DFT results

r2SCAN gives monoclinic V₃LaO₉(111) surface [P2₁/m] an adsorption energy of whole H2 in r2SCAN of -0.13 eV. HSE06 predicts that Ca4Te3S [P4/mmm] has a calculated band gap of 2.29 eV. the study of a defect (r²SCAN+rVV10, against HSE06's band edges) predicts that cobalt in an interstitial position in monoclinic Cu₂Ba₂S₃ [C2/m] has a defect's formation energy in mid-gap, under the growth that favours it of 2.12 eV and an interstitial's formation energy in mid-gap, from its element of 1.88 eV. r2SCAN predicts that tetragonal Ti₃Ge [P4₂/n] has a density of 5.33 g/cm³, an energy above competing phases of 6 meV/atom, a cohesive energy of 4.98 eV/atom and a states at Fermi level of 0.62 per eV per atom. r²SCAN0 gives triclinic TaPt₇Pd₈F₄₈ [P1̄] a calculated band gap of 2.26 eV. r2SCAN predicts that tetragonal Fe₄₇NaGe₁₆ [I4/mmm] has a largest atomic moment of 2.77 μB, a magnetisation of 1.80 T, a size of the spin polarisation at Fermi level of 3 % and a lead of parallel spins over the best other order of 17 meV per magnetic atom. HSE06 predicts that monoclinic (NH₃OH)₂C₄O₄N₁₀·H₂O [P2₁] has a calculated band gap of 4.14 eV. QSGW with the vertex predicts that cubic Mg₂Si [Fm3̄m] has a band gap by QSGW with the vertex of 0.69 eV and a least direct gap by QSGW with the vertex of 2.54 eV. Experimentally, it has a band gap of 0.78 eV (optical indirect gap) and a smallest direct gap of 2.17 eV. r²SCAN+rVV10 predicts that RhW7Se16 [Amm2] has a density of 8.84 g/cm³, an energy above competing phases of 90 meV/atom, a cohesive energy of 5.01 eV/atom and a states at Fermi level of 0.10 per eV per atom. HSE06 gives monoclinic VSi₂O₆ [C2/c] a formation energy of -2.75 eV/atom. r²SCAN+rVV10 predicts that hexagonal Hf₃Mg₅(0001) surface [P6̄m2] has a surface energy of 0.85 J/m2. r²SCAN+rVV10 gives Y4HfN5 [I4/m] a volume of 13.8 Å³/atom.